First-principles data

We ran GGA-PBEsol on ZrSi2GeO8 (P-1) (remark: without LO-TO splitting) and found that its highest zone-center phonon frequency is 843 cm⁻¹. We ran GGA-PBE on V2TaMoP4 (P-6m2) (-3% equibiaxial strain in (0001), other strain components zero) (remark: doubtful) and found that its energy relative to the unstrained cell is 33.45 meV/atom. When HMnO2 (Pnma) is calculated with MACE-MPA-0 (machine-learned potential) (remark: doubtful: the cell's symmetry or starting geometry may have kept it from a lower structure), the volume is 8.9 Å³ per atom. Experimentally, it has a volume of 8.72 Å³/atom (diffraction). When ZrMoN2 (C2/m) ((001) in-plane biaxial strain of +0.8%) is calculated with GGA-PBEsol (remark: doubtful: the average over energy may be far from the value at the Fermi level itself, and can even change the other way), the density of states within about 0.4 eV of the Fermi level is 0.393 states/eV per atom. When Pt2Ni2GeSi3 (P4mm) (-1% biaxial strain in the (001) plane) is calculated with GGA-PBE, the lattice constant a is 3.325 Å, the lattice constant c is 9.899 Å, the density is 10.08 g/cm³, the mean distance to the nearest neighbour is 2.359 Å, the shortest distance from Pt to its first shell of neighbours is 2.417 Å and the longest distance from Pt to its first shell of neighbours is 2.973 Å. When Ba2TiSnO6 (Fm-3m) (at a pressure of 6 GPa) is calculated with GGA-PBEsol, the lattice constant a is 8.013 Å, the density is 6.934 g/cm³, the mean distance to the nearest neighbour is 2.141 Å, the shortest distance from Ti to its first shell of neighbours is 1.956 Å, the longest distance from Ti to its first shell of neighbours is 1.956 Å and the change in volume is -3.284 %. We ran DFT-LDA on HfV2TaN4 (P3m1) (remark: doubtful: it includes the strain energy of another functional's geometry) and found that its formation energy is -1.58 eV per atom. When Mg3ScAg4 (P4/mmm) (P4/mmm-type order, 50% pairs of dissimilar atoms) is calculated with GGA-PBE, the volume is 19.0 Å³ per atom.